Simulation summary

trigonal ordered Na0.5Li2.5Sb (P3m1, no. 156); PET-OMAD-S (machine-learned potential); shear modulus (VRH average) 19.59 GPa; Young's modulus (Voigt–Reuss–Hill average) 46.94 GPa; ω_max(Γ) of the simulation cell 377.8 1/cm; enthalpy of mixing ΔH_mix from the P63/mmc end members Na3Sb and Li3Sb 15.94 meV atom⁻¹; Poisson's ratio νH in the Hill approximation 0.198; longitudinal wave speed cL in a polycrystal 4.164 km/s
tetragonal Sn2Ni2ZrHf (P-4m2, no. 115); PET-OMAD-S (machine-learned potential); transverse wave speed cT in a polycrystalline solid 2.744 km/s; Debye temperature from elastic constants 343.4 K
AuCu2In (P-3m1); PBE; electronic DOS in a window of about ±0.2 eV centered on the Fermi energy 0.320 states/eV per atom; average Fermi velocity 9.192 10⁵ m/s
CdTe (cadmium telluride), pressure: 1 GPa; r2SCAN; hole conductivity effective mass (directional harmonic mean) 0.211 mₑ [experiment: CdTe (F-43m) at ambient pressure: hole mass 0.72 mₑ (of the heavy hole)]